Computed values

Compound; Symmetry; System; measured; Method; Remark; Highest Γ-point phonon frequency [cm⁻¹]
CuPt4; I4/m, No. 87; -; -; MACE-MPA-0 (machine-learned potential); without LO-TO splitting; 171
Al3P2As; P3m1; -0.75% uniaxial strain along [1-100]; -; PBEsol; without LO-TO splitting; 435
Ga2AlP2As; P3m1; -; -; PBEsol; without LO-TO splitting; 434
CdCN2; I-42d; +1.5% biaxial strain in the (100) plane; -; r2SCAN; without LO-TO splitting; 2070
HgTl2Te2; P21/m, No. 11; -; -; PBEsol; without LO-TO splitting; 109
Al5C3N; P63mc, No. 186; [11-20] axis strained by +1%, remaining dimensions unchanged; unstrained Al5C3N (P63mc): highest zone-centre phonon 855 cm⁻¹ (powder, Raman backscattering); r2SCAN; without LO-TO splitting; 890
Ca2SrAs2; P-3m1, No. 164; -; -; PET-OMAD-S (machine-learned potential); without LO-TO splitting; 215
HfPtSe3Te; P3m1; +1.5% biaxial strain in the (0001) plane; -; r²SCAN+D3(BJ); without LO-TO splitting; 212
Zn5MgS3Se3; P3m1, No. 156; +1.2% (0001) biaxial strain; -; PBEsol; without LO-TO splitting; 352
Al3PtRu2; Cmmm, No. 65; external pressure of 4.5 GPa; -; r2SCAN; without LO-TO splitting; 365
In3AuBa2; Cm, No. 8; external pressure of 4 GPa; -; PET-OMat-S (machine-learned potential); without LO-TO splitting; 148
Sr2P2O7; C2/m, No. 12; +1.12% shear, axes [001] and [010]; -; PBEsol; without LO-TO splitting; 1075
cubic perovskite TaRbO3; -; -; -; PBEsol; without LO-TO splitting; 487
CsAgAsCl6; C2; +0.5% uniaxial strain along [001]; -; PET-OMAD-S (machine-learned potential); without LO-TO splitting; 273
Si2N2O; Cmc21; -3% biaxial strain in the (010) plane; -; r2SCAN; without LO-TO splitting; 1118
SrPbWMoO8; I-4; -; -; PBEsol; without LO-TO splitting; 908